First-principles data

At the rev-vdW-DF2 level, PdSn (space group Pnma) (remark: doubtful: it includes the strain energy of another functional's geometry) shows an E_f of -0.55 eV atom⁻¹.
According to LDA, titanium molybdenum carbide (Ti₅Mo₂C₇) (space group No. 166) (remark: doubtful: it includes the strain energy of another functional's geometry) has an E_f of -0.66 eV atom⁻¹.
At the r2SCAN level, ordered Hf₀.₇₅Ti₀.₂₅C (space group No. 64) shows an E_f of -0.59 eV atom⁻¹.
At the r2SCAN level, rubidium thallium gold iodide (RbTlAu₂I₄) (space group No. 23) shows an E_f of -0.78 eV atom⁻¹.
At the BLYP level, the Ru-Sn compound RuSn₂ (space group No. 140) shows an E_f of 0.12 eV atom⁻¹.
According to LDA, Sr2TaNbN2O4 (space group I4) (remark: doubtful: it includes the strain energy of another functional's geometry) has an E_f of -2.69 eV atom⁻¹.
According to PBEsol, hafnium niobium aluminum carbide (Hf₄Nb₂Al₃C₃) (space group No. 15) has an E_f of -0.70 eV atom⁻¹.
At the PET-OMat-S (machine-learned potential) level, the Y-Sc-Ag-Cu compound YScAgCu (space group No. 99) shows an E_f of -0.28 eV atom⁻¹.
According to LDA, AuAg8 (space group I4/mmm) (remark: doubtful: it includes the strain energy of another functional's geometry) has an E_f of 0.01 eV atom⁻¹.
According to r²SCAN+rVV10, WMo₃P₆As₂ (space group No. 8) (remark: doubtful: it includes the strain energy of another functional's geometry) has an E_f of -0.46 eV atom⁻¹.
According to optPBE-vdW, Y8Zn2In (space group C2/m) (remark: doubtful: it includes the strain energy of another functional's geometry) has an E_f of -0.23 eV atom⁻¹.
According to PET-OMat-S (machine-learned potential), the Ba-Rh-In compound BaRh₂In (space group No. 194) has an E_f of -0.30 eV atom⁻¹.
At the PET-OMAD-S (machine-learned potential) level, ordered GeTe₀.₇₅Se₀.₂₅ (space group No. 166) (remark: doubtful: it includes the strain energy of another functional's geometry) shows an E_f of -0.10 eV atom⁻¹.
According to r2SCAN, the Pt-Sn-Bi compound Pt₂SnBi (space group No. 59) has an E_f of -0.44 eV atom⁻¹.
According to r2SCAN, 6R-CaSi2 (space group R-3m) has an E_f of -0.43 eV atom⁻¹. Measurements on CaSi2 (R-3m) find a formation enthalpy of -113.4 kJ/mol (6-layer polytype, powder, 298 K, Knudsen effusion mass spectrometry and microbalance).
According to SevenNet-l3i5 (machine-learned potential), the Ba-Sr-Pt compound Ba₃Sr₂Pt (space group No. 71) has an E_f of -0.33 eV atom⁻¹.
At the HSE06 level, niobium selenide (NbSe₄) (space group No. 124) (remark: doubtful: it includes the strain energy of another functional's geometry) shows an E_f of -0.59 eV atom⁻¹.
At the PBEsol level, MnIr2Al4 (space group R-3m) shows an E_f of -0.69 eV atom⁻¹.
According to r2SCAN, Pd8TeSe (space group C2) has an E_f of -0.15 eV atom⁻¹.
According to r2SCAN, LaSnO₂Br (space group No. 42) has an E_f of -2.55 eV atom⁻¹.
According to SevenNet-l3i5 (machine-learned potential), the Ca-Pt-Ga compound Ca₃Pt₄Ga₂ (space group No. 12) has an E_f of -0.91 eV atom⁻¹.
According to PBEsol, the Ta-Nb-Ni-Pt compound TaNbNi₂Pt₂ (space group No. 25) has an E_f of -0.52 eV atom⁻¹.
At the LDA level, Y2CuSe (space group Cmcm) (remark: doubtful: it includes the strain energy of another functional's geometry) shows an E_f of -1.05 eV atom⁻¹.
According to HSE06, Au3AgSn3 (space group R-3) (remark: doubtful: it includes the strain energy of another functional's geometry) has an E_f of -0.05 eV atom⁻¹.
At the HSE06 level, lanthanum zirconium arsenide (LaZrAs) (space group No. 129) (remark: doubtful: it includes the strain energy of another functional's geometry) shows an E_f of -1.15 eV atom⁻¹.
According to MS-PBEl, InGa2P2Sb (space group Cm) (remark: doubtful: it includes the strain energy of another functional's geometry) has an E_f of -0.19 eV atom⁻¹.
According to PBEsol, the Hf-Rh compound Hf₂Rh (space group No. 227) has an E_f of -0.58 eV atom⁻¹. In experiments on it, the formation enthalpy is -201 kJ/mol (give or take 0.016).
At the PBEsol level, beryllium phosphide (BeP₂) (space group No. 15) shows an E_f of -0.33 eV atom⁻¹.
According to rev-vdW-DF2, Nb2W2S7Te (space group P3m1) (remark: doubtful: it includes the strain energy of another functional's geometry) has an E_f of -1.00 eV atom⁻¹.
According to PBEsol, vanadium platinum boride (VPtB) (space group No. 63) has an E_f of -0.66 eV atom⁻¹.
According to r2SCAN, the Ir-Ag-Rh compound Ir₄Ag₂Rh (space group No. 63) has an E_f of 0.26 eV atom⁻¹.
At the mBEEF level, Sn₂TiTe₅Se (space group No. 8) (remark: doubtful: it includes the strain energy of another functional's geometry) shows an E_f of -0.30 eV atom⁻¹.